First-principles data

crystal; space group; system; functional; remark; result; experimental value
KSrBiI6; P312; -; WC; without LO-TO splitting; highest Γ-point phonon frequency 140 cm-1; -
NbWPt2; Pmmm; -; OFR2; -; "density of states N(E) averaged over approximately EF ± 0.2 eV 0.741 states/eV per atom; mean carrier speed at the Fermi energy 4.008 10⁵ m/s"; -
Mg2 O5 Te1; Cmcm, No. 63; -; r2SCAN+D3(BJ)-ATM; -; volume per atom 12.1 Å^3/atom; -
Ca1 Cu2 Si2 Sr1; P4mm, No. 99; -; hybrid DFT (HSE06); -; volume per atom 20.8 Å^3/atom; -
Al1 As1 Ga6 Sb6; Imm2, No. 44; -1% uniaxial strain parallel to [100]; DFT (r2SCAN); without LO-TO splitting; highest Γ-point phonon frequency 329 cm-1; -
aluminum niobate (AlNbO4); F-43m, No. 216; -; DFT (PBEsol); -; "lowest optical-branch frequency at the BZ center (negative for an imaginary mode) 49.67 cm-1; orientationally averaged electronic relative permittivity εr,∞ 2.314; static refractive index n(0) averaged over directions 1.521; birefringence Δn (ne − no) 0.000"; -
Ca1 N1 Pt1; P4/mmm, No. 123; -; rev-vdW-DF2; -; "density of states N(E) averaged over approximately EF ± 0.2 eV 0.351 states/eV per atom; mean carrier speed at the Fermi energy 7.275 10⁵ m/s"; -
RbMgRhCl6; P312; -; BEEF-vdW; -; heat of formation -1.49 eV atom⁻¹; -
Ge8 S3 Se4 Te1; R3m, No. 160; -; DFT (LDA); doubtful: it includes the strain energy of another functional's geometry; heat of formation -0.20 eV atom⁻¹; -
Ta2Nb2AsN3; Pmm2; -; BEEF-vdW; -; volume per atom 12.6 Å^3/atom; -
As2 Cd2 P1 Sb1 Si2; C2, No. 5; +2% uniaxial strain parallel to [010]; DFT (LDA); without LO-TO splitting; highest Γ-point phonon frequency 451 cm-1; -
silver thiophosphate (Ag3PS4); P-43m, No. 215; -; SOGGA11; without LO-TO splitting; highest Γ-point phonon frequency 437 cm-1; -
O5 Sc2 Se1 Sr3; P4/mmm, No. 123; -; N12; -; heat of formation -2.88 eV atom⁻¹; -
Ga3 In1 N4; R3m, No. 160; +2.25% [1-100]/[11-20] shear strain; hybrid DFT (HSE06); -; calculated band-gap energy 1.69 eV; Ga3 In1 N4 (alloy, P63mc): band gap = 2.55 eV (film, 105 nm, 295 K, optical transmission)
Hf2 P1 Zr2; P-3m1, No. 164; -; r2SCAN+rVV10; -; density of states N(E) averaged over approximately EF ± 0.2 eV 0.832 states/eV per atom; -
Br6 K2 Rb1 Sc1; R3, No. 146; -; DFT (r2SCAN); without LO-TO splitting; highest Γ-point phonon frequency 230 cm-1; -
ScCuOTe; P4/nmm; -; DFT (PBEsol); -; average electron effective mass 1.51 m₀; -
Nb1 P2 V1; P-3m1, No. 164; -; DFT (PBEsol); -; "density of states N(E) averaged over approximately EF ± 0.2 eV 0.535 states/eV per atom; mean carrier speed at the Fermi energy 2.657 10⁵ m/s; shear modulus (VRH average) 116.0 GPa; VRH Young's modulus 289.5 GPa; stiffness matrix element C11 256.6 GPa; stiffness matrix element C12 115.1 GPa"; -
Mo3N2; R-3m; -; DFT (r2SCAN); -; density of states N(E) averaged over approximately EF ± 0.2 eV 0.521 states/eV per atom; -
Ba1 Rh2 Sn1; R-3m, No. 166; +1.5% uniaxial strain parallel to [0001]; HSE12s; -; volume per atom 24.5 Å^3/atom; -
Ti2Si2O7; C2/m; -; DFT (LDA); -; magnetic moment per atom 0.10 μB per atom; -
Ge2 Mo3 Si1 Ti3; P-62m, No. 189; -; TPSS; -; volume per atom 15.3 Å^3/atom; -
iridium pernitride (IrN2); P21/c, No. 14; -; DFT (PBEsol); without LO-TO splitting; highest Γ-point phonon frequency 882 cm-1; -
HfSn2S5Se; P3m1; -; HSE06+D3(BJ); -; volume per atom 22.1 Å^3/atom; -
BaMgO2; P4/nmm; at 16 GPa; mBJ; -; calculated Eg^dir 4.424 eV; -
Cu2 I4 Zn1; P-42m, No. 111; -; AM05; -; "mh* (harmonic average over directions) 0.657 m₀; shear modulus (VRH average) 12.13 GPa; VRH Young's modulus 30.91 GPa; stiffness matrix element C11 33.16 GPa; stiffness matrix element C12 16.63 GPa"; -
In1 Mo1 Nb6; Pm-3, No. 200; -; SevenNet-0 (machine-learned potential); without LO-TO splitting; highest Γ-point phonon frequency 211 cm-1; -
PdAuIn2; P4/mmm; at 15 GPa; hybrid DFT (HSE06); -; calculated band-gap energy 0.00 eV; -
Al1 Co4 Ga2 Ge1; Pmmm, No. 47; -; DFT (r2SCAN); doubtful: two programs disagree under PBEsol; calculated density 8.477 g/cm^3; -
Al3 In1 P3 Sb1; Pmm2, No. 25; -; DFT (PBEsol); -; volume per atom 23.6 Å^3/atom; -
silicon (Si); C2/m, No. 12; +2% uniaxial strain parallel to [100]; mBJ; -; calculated Eg^dir 1.199 eV; unstrained Si (Fd-3m): smallest direct gap = 3.38 eV (298 K, approximate, transition at zone centre, electromodulation reflectance)
B4 Ga3 P7; I-4m2, No. 119; -; DFT (PBEsol); doubtful: the gap is so narrow that the bands may be inverted; average electron effective mass 0.33 m₀; -